HSE gives rock-salt MgSe [Fm-3m] a calculated electronic band gap of 2.7 eV. Measurements on MgSe (zinc blende, F-43m) find a band gap of 4.05 eV (300 K).
GGA-PBEsol predicts that LiGaSe2 [P-4m2] has a ΔE_f of -0.9 eV/atom.
HSE gives DyRuSi3 [I4mm] (remark: doubtful) an electronic density of states near the Fermi level (within about 0.2 eV) of 0.301 states/eV per atom.
r²SCAN gives TaSi2 [P4/nmm] an electronic density of states near the Fermi level (within about 0.2 eV) of 0.292 states/eV per atom, a polarization-averaged intraband plasma energy of 4.338 eV, an in-plane Drude plasma frequency of 4.769 eV, a Drude plasma energy ħω_p along the c axis of 3.313 eV, a direction-averaged resistivity scaling figure of merit (ρ_0λ) of 16.35 10⁻¹⁶ Ω m² and a bulk resistivity × MFP, basal plane of 13.71 10⁻¹⁶ Ω m². In experiments on TaSi2 (P6222), the plasma energy is 2.6 eV (optical), the plasma energy is 3.45 eV (optical) and the plasma energy is 2.7 eV (optical).
RS-DDH predicts that Sc2S3 [R-3c] (+0.8% biaxial strain in the (11-20) plane) has a calculated electronic band gap of 2.6 eV. When Sc2S3 (Fddd) is measured, the optical gap is 2.53 eV (at an unstated temperature, by diffuse reflectance, on a powder).
GGA-PBEsol predicts that Sr5MgSe4S2 [C2/m] has a polycrystalline transverse sound velocity of 2.662 km s⁻¹ and a Debye temperature from elastic wave velocities of 292.3 K.
LDA predicts that AgLa2Y [P4/mmm] has a V/N of 28 Å³ per atom.
evGW0@r2SCAN predicts that NaCuC2 [P4/mmm] (-0.5% uniaxial strain along [100]) has a calculated electronic band gap of 2.2 eV.
r2SCAN+SOC predicts that TiRhPt [Imm2] has a V/N of 15 Å³ per atom.
AFQMC predicts that Mg4SbPN6 [Cm] has a crystal binding energy relative to isolated atoms of 4.272 eV/atom.
HSE predicts that C16 Zr2Ni [I4/mcm] has a V/N of 18 Å³ per atom. In the lab, Zr2Ni (I4/mcm) shows a volume of 18.47 Å³/atom (diffraction).
HSE12s predicts that Mg2Zn2S3Se [P3m1] (uniaxial strain ε = +1% along [11-20]) has a calculated E_g^dir of 3.041 eV, an E(ε) − E(0) of 0.479 meV/atom and an applied uniaxial stress (σ > 0 for tension) of 0.692 GPa.